DFT results

Within PBEsol, orthorhombic Mg2NiCd2Zn in #22 (under uniaxial strain of +1% in the [100] direction) is found to have a V/N of 18 Å³ per atom.

monoclinic Ga3AlO6 in #8 (-0.5% (100) biaxial strain) was studied in PBE+SOC, where its computed energy band gap equals 2.4 eV. Measurements on Al0.5Ga1.5O3 (alloy, monoclinic beta, C2/m) find a band gap of 5.15 eV (film, XPS energy loss onset).

Within PBE, tetragonal CsLuScCAs in #99 (remark: doubtful: it includes the strain energy of another functional's geometry) is found to have a ΔHf of -0.4 eV/atom.

orthorhombic FeBiCl in #31 was studied in SevenNet-0 (machine-learned potential) (remark: doubtful: it relaxed to a cell whose proportions differ from the given one's by over 8%), where its ΔHf equals -0.1 eV/atom.

Within PBE, SnGe in F-43m is found to have a V/N of 30 Å³ per atom.

tetragonal PbZnO2 in #129 was studied in rev-vdW-DF2, where its reciprocal of the direction-averaged inverse hole effective mass equals 0.808 m_0.

rhombohedral PbZnTe2 in #166 was studied in PBE, where its Debye temperature from elastic constants equals 163.3 K.

orthorhombic KSbSTe in #25 was studied in LDA (remark: doubtful: it includes the strain energy of another functional's geometry), where its ΔHf equals -0.4 eV/atom.